First-principles data

With revTPSS, we obtain for HfSiO4 [I41md] (under 15 GPa) a volume of 9.7 Å³/atom. When HfSiO4 (I41/amd) at ambient pressure is measured, the volume is 10.73 Å³/atom (diffraction).
Calculations on CsLiSnN2 [P-4m2] (-0.5% isotropic strain within the (001) plane) with PBEsol yield a volume of 18.9 Å³/atom.
With PBE+D3(BJ), we obtain for ordered GaTe0.5Se0.5 [R3m] (under 2 GPa) a volume of 25.6 Å³/atom.
With PET-MAD-S 1.6 (machine-learned potential), we obtain for La2Ni7 [R-3m] (+1% isotropic strain within the (0001) plane) a volume of 14.8 Å³/atom. As measured, unstrained La2Ni7 (P63/mmc) has a volume of 15.12 Å³/atom (diffraction).
Calculations on MgScSe2I [I-4m2] with PET-OMAD-S (machine-learned potential) yield a volume of 28.8 Å³/atom.
With PBEsol, we obtain for B12GeC2 [Cm] (under uniaxial strain of +2.4% in the [001] direction) a volume of 8.1 Å³/atom.
With PET-MAD-S 1.6 (machine-learned potential), we obtain for Ti3Mo5N8 [Pmm2] (under uniaxial strain of +3% in the [001] direction) a volume of 10.1 Å³/atom.
With PBEsol, we obtain for ZrWMo [Imma] (+0.5% isotropic strain within the (001) plane) a volume of 18.0 Å³/atom.
With MACE-MPA-0+D3(BJ) (machine-learned potential), we obtain for Sr2ZrHfO6 [I4/m] a volume of 13.9 Å³/atom.
With PBE+D3(BJ), we obtain for Mg3Sn5O8 [P4mm] a volume of 17.2 Å³/atom.
Calculations on hexagonal close-packed W with AM05 yield a volume of 16.0 Å³/atom. Measurements on W (Im-3m) find a volume of 15.85 Å³/atom (diffraction).
Calculations on ordered Zr1.5Ti1.5InC [P-4m2] with PBE yield a volume of 17.3 Å³/atom.
With PBEsol, we obtain for ZrC [P63mc] (-2% isotropic strain within the (0001) plane) a volume of 15.8 Å³/atom. As measured, unstrained ZrC (Fm-3m) has a volume of 12.98 Å³/atom (298 K, diffraction).
With PBEsol, we obtain for Mg6CuO7 [R-3m] a volume of 9.4 Å³/atom.
Calculations on SnGe5 [I-4m2] with revTPSS yield a volume of 25.1 Å³/atom.
Calculations on Cd2HgSe3 [P3m1] with PET-OMat-S+D3(BJ) (machine-learned potential) yield a volume of 29.0 Å³/atom.